Calculated properties

Compound & Space group & System & Method & Remark & Result & experiment \\
\hline
monoclinic Sn₂SiGeO₈ & Pm, monoclinic & - & PBEsol & - & formation energy from the elements -1.94 eV atom⁻¹ & - \\
rock salt lead telluride(110) slab & Fm3̄m, cubic & 18.2 Å film & r2SCAN+rVV10 & - & electron affinity (EA) 3.96 eV & PbTe (Fm-3m): electron affinity = 4.6 eV (photoemission) \\
TiSnO₄ & - & (010) thin film, about 10 Å thick ({110} on the underlying tetragonal axes) & RPBE+U & - & calculated VBM–CBM gap 1.61 eV & - \\
orthorhombic AlGaB₂N₂As₂ & Pmm2, orthorhombic & - & MACE-MPA-0+D3(BJ) (machine-learned potential) & doubtful: it relaxed to a cell whose proportions differ from the given one's by over 8% & atomic volume 14.1 Å³/atom & - \\
zircon-type ZrSiO₄ & - & substitutional Cl impurity at the O site, 1 in 24 & PBE & - & maximum local spin moment 0.253 μB & - \\
In2GaSe3 & P1 & sheet, 2 layers & HSE06@PBE & - & VBM depth below vacuum 5.97 eV & - \\
rhombohedral Al₂PSb(112̄0) slab & R3m, rhombohedral & 4.1 Å film & PBE0@PBE & - & VBM depth below vacuum 6.30 eV & - \\
tetragonal HfTiO₄ (hafnium titanate) & I4₁/a, tetragonal & - & PBE & doubtful: it includes the strain energy of another functional's geometry & E_mix (ref. HfO₂ and TiO₂, both P42/nmc) -64.97 meV/atom & - \\
TiNbAl6 & C2/m & Ga substituting for Al (next to 8 Al, 1 Nb and 3 Ti), 1 in 18 & PBE & - & density of states within about 0.4 eV of the Fermi energy 0.314 states/eV per atom & - \\
FeCo5 & P-6m2 & (11-20) surface, 4.9 Å film & MEAM (force field) & - & surface energy 2.13 J m⁻² & - \\
InSb & - & (110) film, about 9 Å thick, with As for the outermost Sb & HSE06@PBE & - & calculated minimum direct energy gap 1.080 eV & - \\
KHg₂ & - & (110) thin film, about 9 Å thick, with Zn for the outermost Hg & r²SCAN & doubtful & electron work function 2.84 eV & - \\